r²SCAN gives monoclinic Ge3HfO8 (P2/m) a volume of 10 Å³/atom.
AM05 predicts that tetragonal Pt3CaB (P4mm) has a volume of 15 Å³/atom.
PBEsol predicts that NiAg2Si (I4/mmm) has a volume of 14 Å³/atom.
PET-OMat-S (machine-learned potential) gives orthorhombic Ni2Co2FeMn3 (C222) a volume of 11 Å³/atom.
PET-OMat-S (machine-learned potential) gives cubic RhMo3 (Fm-3m) a volume of 15 Å³/atom.
PET-OMAD-S+D3(BJ) (machine-learned potential) predicts that N2O (Pnma) (at 2 GPa) has a volume of 13 Å³/atom.
r²SCAN+D3(BJ)-ATM gives trigonal InTiHfN (P-3m1) a volume of 15 Å³/atom.
rMS-RPBEl gives tetragonal PtTa (P4/mmm) a volume of 16 Å³/atom.
PBEsol predicts that orthorhombic ordered Mg0.25Cd0.75Se (Pmm2) has a volume of 28 Å³/atom.
r²SCAN gives cubic Mg2Si (Fm-3m) (-2.4% uniaxial deformation along [001]) a volume of 21 Å³/atom. In the lab, unstrained Mg2Si (Fm-3m) shows a volume of 21.22 Å³/atom (diffraction).
GAM gives cubic CoMnTiGe (F-43m) a volume of 12 Å³/atom.
HSE06 gives monoclinic Al2AgO3Cl (Cm) a volume of 15 Å³/atom.